Computed values

* orthopyroxene magnesium metagermanate, -2.25% biaxial strain in the (001) plane: PET-OMAD-S (machine-learned potential) volume per atom 11 Å3/atom [expt.: unstrained MgGeO3 (C2/c): volume = 10.88 Å³/atom (293 K, diffraction)]
* VGe2 [P6222], +2.4% biaxial strain in the (11-20) plane: DFT-PBEsol volume per atom 15 Å3/atom